ordered Hg<sub>0.4</sub>Cd<sub>0.6</sub>Se (P3<sub>1</sub>21); r²SCAN+rVV10; theoretical electronic band gap: 1.05 eV
Ti<sub>4</sub>SiN<sub>3</sub> (P6<sub>3</sub>/mmc); r²SCAN; compression modulus: 232 GPa
Cu<sub>2</sub>FeF<sub>6</sub> (copper iron fluoride) (P2<sub>1</sub>/c); r²SCAN+U; E<sub>form</sub>: -2.08 eV/atom
Ti5Si4 (Pnma); r²SCAN; compression modulus: 150 GPa
Ca<sub>5</sub>GeP<sub>2</sub> (P6<sub>3</sub>/mmc); r²SCAN; theoretical smallest direct band-gap energy E<sub>g</sub>,dir: 0.51 eV
NaRuO(AsO<sub>4</sub>) (C2/c); r²SCAN; E<sub>form</sub>: -1.47 eV/atom
Ti<sub>2</sub>Ge<sub>2</sub>O<sub>5</sub> (P222<sub>1</sub>); r²SCAN+U; net magnetic moment μ: 0.00 μB per atom
Y<sub>2</sub>Ge<sub>3</sub>N<sub>4</sub> (I4/mmm); r²SCAN; E<sub>form</sub>: -0.63 eV/atom
trititanium aluminide (P6<sub>3</sub>/mmc); PET-OMat, harmonic, on a structure that the potential relaxed and DFT didn't; frequency of the softest zone-centre optic mode with a machine-learning interatomic potential (negative when imaginary): 107 cm^-1; ML-potential frequency of the top Gamma-point phonon excluding the LO shift: 335 cm^-1; lowest vibrational wavenumber among modes that double the unit cell (machine-learned force field, negative when imaginary): 39 cm^-1; imaginary soft-mode frequency from an ML potential (most negative value, 0 if none): 0 cm^-1; upper limit of the phonon spectrum predicted by an ML potential: 335 cm^-1; average phonon frequency from a machine-learning interatomic potential: 209 cm^-1
intermetallic Ti<sub>6</sub>Ni<sub>5</sub>Ga (P-1), (1-22) face; r²SCAN; work function φ: 4.11 eV
Y<sub>2</sub>TaS<sub>5</sub> (yttrium tantalum sulfide) (R-3m); r²SCAN+rVV10; E<sub>form</sub>: -1.74 eV/atom
intermetallic Sc<sub>2</sub>ZrTc (Cmcm); r²SCAN; net magnetic moment μ: 0.00 μB per atom
RuSb (Pnma), double counting: fixed, bands: r2scan, kelvin: 600; r²SCAN+DMFT at 600 K with a fixed double counting; magnetic-ion PDOS normalized to the total DOS at the poorer DMFT gap edge (0 when the gap is absent or determined by a wide band): 0.00 %
half-Heusler LiMgBi (F-43m), (110) surface; r²SCAN+rVV10; surface energy γ: 0.22 J m-2
Bi<sub>2</sub>CoSnO<sub>6</sub> (bismuth cobalt tin oxide) (C2/c); PET-OMat, harmonic, on a structure that the potential relaxed and DFT didn't; frequency of the softest zone-centre optic mode with a machine-learning interatomic potential (negative when imaginary): 46 cm^-1; ML-potential frequency of the top Gamma-point phonon excluding the LO shift: 594 cm^-1; lowest vibrational wavenumber among modes that double the unit cell (machine-learned force field, negative when imaginary): 34 cm^-1; imaginary soft-mode frequency from an ML potential (most negative value, 0 if none): 0 cm^-1; upper limit of the phonon spectrum predicted by an ML potential: 604 cm^-1; average phonon frequency from a machine-learning interatomic potential: 277 cm^-1
silicon disulfide (P4<sub>2</sub>/nmc); vdW-DF-cx; volume per atom: 20.6 A^3/atom; vs expt.: SiS2 (I-42d): volume = 21.34 Å³/atom (diffraction)
LaCrCoSi<sub>2</sub> (lanthanum chromium cobalt silicide) (P4/nmm), (104) face; r²SCAN; surface energy γ: 1.50 J m-2
AgCo<sub>2</sub>O<sub>4</sub> (silver cobalt oxide) (Pbcm); r²SCAN+U; largest atom-resolved magnetic moment: 1.07 μ_B; magnetisation μ<sub>0M</sub>: 0.00 T; energy advantage of parallel spin alignment over the best alternative arrangement: -11 meV per magnetic atom
SrAl2SiO3N2 (P212121); r²SCAN; net magnetic moment μ: 0.00 μB per atom
Mg<sub>2</sub>NBr (R-3m); HSE; theoretical smallest direct band-gap energy E<sub>g</sub>,dir: 3.29 eV
Fe<sub>2</sub>MoO<sub>6</sub> (iron molybdenum oxide) (Pbcn); r²SCAN; spin-spiral energy gain over the lowest collinear state: 0.0 meV per magnetic atom; spin-spiral twist rate q: 0 ° per nm; deviation from collinearity of the nearest mutually rotated spins in the spin spiral: 0.00 °; proportion of the spin-twist energy penalty cancelled by competing interactions: 0.00 %
Fe<sub>5</sub>Be<sub>5</sub>GaSi<sub>4</sub> (iron beryllium gallium silicide) (I4), (310) face, spin-restricted; r²SCAN; surface energy γ: 1.93 J m-2
NaCo9Si4 (I4/mcm), double counting: fixed, bands: pbesol, kelvin: 600; PBEsol+DMFT at 600 K with a fixed double counting, paramagnetic; paramagnetic DMFT band gap: 0.0 eV; m*/m<sub>DFT</sub> from DMFT: 1.69; Sommerfeld parameter γ per f.u. in dynamical mean-field theory (DMFT): 97.1 mJ/(mol K²); largest long-lived local moment of the paramagnet along a single axis from dynamical mean-field theory: 0.49 μ_B; largest equal-time local moment ⟨m_z²⟩^(1/2) from dynamical mean-field theory (DMFT): 1.49 μ_B
intermetallic CrRu<sub>2</sub>Ir (Cmcm); r²SCAN; E<sub>form</sub>: -0.10 eV/atom